Calculated properties

Formula, Symmetry, System, measured, Method, Result
CuMnO₂, P1̄, at 4.5 GPa, "CuMnO2 (triclinic low-temperature crednerite (C-1 setting), P-1) at ambient pressure: ordered moment 3.03 μB (for Mn, 4 K, neutron powder diffraction)", PBEsol, largest local spin magnetic moment μ_spin 3.432 Bohr magnetons
ScInS₃, Cm, -, -, PBE, average electron effective mass 0.23 m0